- Ta5Ru (C2/m), +3% uniaxial strain along [010], other dimensions held: DFT (PBEsol) (remark: without LO-TO splitting) highest optical phonon frequency at Γ 196 1/cm
- In5AlAs3P3 (P3m1): DFT-LDA theoretical lowest direct band-gap energy E$_{dir}$ 0.210 eV
- Ca$_3$Zn$_2$Ga (P4/mmm, no. 123), under biaxial strain of -1% in the (100) plane: hybrid DFT (HSE06) near-Fermi-level density of states (DOS, window half-width ≈ 0.2 eV) 0.494 states/eV per atom, E$_{strain}$ 1.018 meV per atom, ⟨σ$_∥$⟩ (tension positive) -0.547 GPa
- Ti$_2$MoPd (Fm$\bar{3}$m, no. 225): HSE12s theoretical energy band gap 0.00 eV
- Y$_6$Co$_4$NiPd (I4/mmm, no. 139): mBEEF (remark: doubtful: it includes the strain energy of another functional's geometry) enthalpy of formation -0.42 eV per atom
- Ta$_2$O$_5$ (Cmmm, no. 65), under biaxial strain of -1% in the (001) plane: optB88-vdW theoretical energy band gap 2.22 eV; vs observed: unstrained Ta2O5 (phase not stated): band gap = 4.2 eV (300 K)
- Nb$_2$CSb (R$\bar{3}$m, no. 166): PET-OMat-S (machine-learned potential) Hill shear modulus 51.94 GPa, modulus of elasticity (Hill average) 140.3 GPa, elastic constant C$_{11}$ 236.7 GPa, elastic constant C$_{12}$ 102.1 GPa, elastic constant C$_{13}$ 123.6 GPa, elastic constant C$_{33}$ 241.4 GPa
- CuAu-ordered InCuS2 (P-4m2): DFT (r2SCAN) V/N 21.2 Å3/atom; vs observed: InCuS2 (I-42d): volume = 21.22 Å³/atom (diffraction)
- Ti$_6$PtAg (Pm$\bar{3}$, no. 200): DFT (r2SCAN) λ 0.570, mean free path l$_e$ of conduction electrons at 300 K 2.488 nm
- CaMg$_3$Sb$_2$N$_6$ (P1, no. 1): PET-OMat-S (machine-learned potential) compression modulus 104 GPa
- MgZnGeS$_4$ (I$\bar{4}$, no. 82): DFT (r2SCAN) enthalpy of formation -0.92 eV per atom
- MgPO3 (R-3): DFT (PBEsol) Debye temperature Θ$_D$ from the average sound velocity 780.0 K
- Mg$_2$YSi$_2$ (P4/mmm, no. 123), under biaxial strain of -1.6% in the (001) plane: hybrid DFT (HSE06) near-Fermi-level density of states (DOS, window half-width ≈ 0.2 eV) 0.258 states/eV per atom, E$_{strain}$ 6.137 meV per atom, ⟨σ$_∥$⟩ (tension positive) -3.031 GPa
- Cs$_2$PbCl$_2$At$_2$ (I4/mmm, no. 139), at 3 gigapascals: HSE12s theoretical energy band gap 2.69 eV
- MoCu (Amm2, no. 38): vdW-DF-cx near-Fermi-level density of states (DOS, window half-width ≈ 0.2 eV) 0.633 states/eV per atom
- CaGa$_2$P$_2$O$_7$ (R32, no. 155), keeping the CaGa$_2$As$_2$O$_7$ lattice: hybrid DFT (HSE06) lowest optical phonon frequency at Γ (imaginary shown as negative) 45.21 1/cm